{"compound": "tetragonal BaMnRuSb₂", "space_group": "P4/nmm", "method": "r2SCAN meta-GGA", "density [g/cm³]": 6.72, "cohesive energy [eV/atom]": 3.96, "states at Fermi level [per eV per atom]": 0.28}
{"compound": "orthorhombic K₂MnTe₂", "space_group": "Ibam", "method": "r2SCAN meta-GGA", "largest atomic moment [μB]": 4.30, "magnetisation [T]": 0.00, "lead of parallel spins over the best other order [meV per magnetic atom]": -123}
{"compound": "monoclinic TaMoS₄", "space_group": "Pm", "method": "r2SCAN+rVV10", "net moment [μB/atom]": 0.0}
{"compound": "cubic NaBa₂AgH₆", "space_group": "Fm3̄m", "method": "r2SCAN meta-GGA", "energy of formation [eV/atom]": -0.4}
{"compound": "La2PCl2", "space_group": "P-3m1", "method": "r2SCAN+rVV10", "net moment [μB/atom]": 0.0}
{"compound": "orthorhombic LaPdGa", "space_group": "Pnma", "method": "r2SCAN meta-GGA", "net moment [μB/atom]": 0.0}
{"compound": "orthorhombic K₂CoO₃", "space_group": "Cmme", "method": "r2SCAN+U", "energy of formation [eV/atom]": -1.4}
{"compound": "tetragonal Ba₂Co₂Al₂F₃", "space_group": "P4/nmm", "system": "no spin", "method": "r2SCAN meta-GGA", "density [g/cm³]": 5.14, "cohesive energy [eV/atom]": 4.71, "states at Fermi level [per eV per atom]": 0.223}
{"compound": "orthorhombic SrMo₂O₇", "space_group": "Ibam", "method": "r2SCAN meta-GGA", "energy of formation [eV/atom]": -2.4}
{"compound": "hexagonal Rh₃Tl₂Pb", "space_group": "P6/mmm", "method": "DFT (PBEsol)", "volume [Å³/atom]": 20}
{"compound": "hexagonal NdNi₄B", "space_group": "P6/mmm", "method": "DFT (PBE)", "volume [Å³/atom]": 13, "lab value": "volume 12.74 Å³/atom (diffraction)"}
{"compound": "SrLu2ZnO5", "space_group": "I4/mcm", "method": "r2SCAN meta-GGA", "density [g/cm³]": 8.60, "energy above competing phases [meV/atom]": 77, "cohesive energy [eV/atom]": 6.02}
{"compound": "tetragonal BaNb₄O₆", "space_group": "P4/mmm", "method": "r2SCAN meta-GGA", "energy of formation [eV/atom]": -2.7}
{"compound": "rhombohedral Na₃Au₃Sb₂", "space_group": "R3̄m", "method": "r2SCAN meta-GGA", "density [g/cm³]": 7.46, "cohesive energy [eV/atom]": 2.76, "states at Fermi level [per eV per atom]": 0.01}
{"compound": "orthorhombic K₃CoF₆ (tripotassium hexafluorocobaltate)", "space_group": "Cmmm", "method": "r2SCAN+U", "energy of formation [eV/atom]": -2.7}
{"compound": "rhombohedral AgCuIBr", "space_group": "R3m", "method": "r2SCAN+rVV10", "volume [Å³/atom]": 26}
{"compound": "tetragonal CeThP₂", "space_group": "P4/mmm", "method": "DFT (PBE)", "energy of formation [eV/atom]": -1.6}
{"compound": "triclinic NaB₂F₇", "space_group": "P1", "method": "r2SCAN meta-GGA", "density [g/cm³]": 2.12, "energy above competing phases [meV/atom]": 7, "cohesive energy [eV/atom]": 5.06}
{"compound": "cubic NbCo₂Zn", "space_group": "Fm3̄m", "method": "r2SCAN meta-GGA", "volume [Å³/atom]": 13}
{"compound": "RbTl3S4", "space_group": "P4/mcc", "method": "r2SCAN+rVV10", "density [g/cm³]": 6.45, "cohesive energy [eV/atom]": 3.09}
{"compound": "trigonal KFeMo₂O₈", "space_group": "P3̄m1", "method": "r2SCAN meta-GGA", "density [g/cm³]": 3.49, "cohesive energy [eV/atom]": 5.37, "lab value": "KFeMo2O8 (P-3c1): density 3.36 g/cm³ (directly measured density)"}
{"compound": "CaAcV2O6", "space_group": "Pmn21", "method": "r2SCAN meta-GGA", "energy of formation [eV/atom]": -3.2}
{"compound": "hexagonal CoNiGe", "space_group": "P6₃/mmc", "method": "r2SCAN meta-GGA", "largest atomic moment [μB]": 1.08, "magnetisation [T]": 0.00, "size of the spin polarisation at Fermi level [%]": 0.0, "lead of parallel spins over the best other order [meV per magnetic atom]": -24}
{"compound": "monoclinic TiFe₂NiSi₃", "space_group": "C2/m", "system": "no spin", "method": "r2SCAN meta-GGA", "energy of formation [eV/atom]": -0.3}